crystal, space group, case, method, remark, calculated Eg [eV], experiment
ZnHgSe2, P3m1, -, SOGGA11, -, 0.59, -
B4PAsSb2, "Amm2, orthorhombic", under biaxial strain of +0.75% in the (010) plane, B3LYP, "doubtful: the k-points may have missed a band edge, or a crossing of bands", 2.00, -
inverse spinel zinc orthostannate, "Imma, orthorhombic", -, HSE06 hybrid DFT, -, 2.80, -
B3As2Sb, P3m1, -2.25% biaxial strain in the (10-10) plane, DFT (PBEsol), -, 0.36, -
SrMgO2, P4/nmm, -, GW (G₀W₀@r2SCAN), -, 5.43, -
Hf2ZrGa3Al6, Fmmm, -, r2SCAN meta-GGA, -, 0.00, -
antimony tetroxide, "C2/m, monoclinic", -, HSE06+D3(BJ), -, 3.25, SbO2 (phase not stated): optical gap 2.95 eV (UV spectroscopy)
Lu4S4TeSe, "C2/m, monoclinic", -, HISS+SOC, -, 2.87, -
calcium stannate, "C2/m, monoclinic", -, r2SCANh+SOC, -, 3.82, "CaSnO3 (Pnma): band gap 4.6 eV (powder, diffuse reflectance)"
Cd2SeTe, I-42d, at 1.5 GPa, r2SCAN meta-GGA, -, 1.12, -
TaCo2Al, P4/mmm, -, HSE06 hybrid DFT, -, 0.00, -
CaAl2La, "Fm-3m, cubic", -, HISS, -, 0.00, -
ScZrAg4Ga2, "P-6m2, hexagonal", -, HSEsol, -, 0.00, -
CoNiAs, P4/nmm, -, r2SCAN+rVV10, -, 0.00, -
CaMnBr5Cl, "P1, triclinic", -, HSE06 hybrid DFT, -, 1.07, -
zinc-blende ZnO, -, -, AM05, -, 0.72, band gap 3.27 eV (zinc blende)
T′-phase lanthanum cuprate, -, under biaxial strain of -1% in the (001) plane, r2SCAN meta-GGA, -, 0.00, -
HfTa2Pt2S10, "C2/m, monoclinic", under biaxial strain of +0.75% in the (100) plane, HSE06+D3(BJ), -, 0.00, -
Rb3TaTeSePo2, "Cm, monoclinic", -, HISS, -, 2.17, -
mercury(II) molybdate, "C2/c, monoclinic", uniaxial strain ∥ [100]: +2.4%, HSE06 hybrid DFT, -, 3.38, -
KRbTl2O2, "Cm, monoclinic", under biaxial strain of -1.6% in the (010) plane, HSE06 hybrid DFT, -, 1.92, -
indium monosulfide, "R-3m, rhombohedral", -, HSE06 hybrid DFT, -, 1.64, "InS (orthorhombic, Pnnm): band gap 2.07 eV (4.2 K)"
HfAu4, "I4/m, tetragonal", uniaxial strain ∥ [001]: +0.5%, r2SCAN+SOC, -, 0.00, -
WGe5C6, "C222, orthorhombic", external pressure of 12 GPa, HSEsol, -, 0.00, -